First-principles data

When nickel monoxide (NiO) (space group R-3m) (+2% axial strain in the [11-20] direction) is calculated with PET-OMat-S (machine-learned potential), the V/N is 9.5 Å3/atom. As measured, unstrained NiO (Fm-3m) has a volume of 9.08 Å³/atom (diffraction).
When AgBiO2 (space group C2/c) is calculated with MACE-MPA-0 (machine-learned potential), the V/N is 16.6 Å3/atom.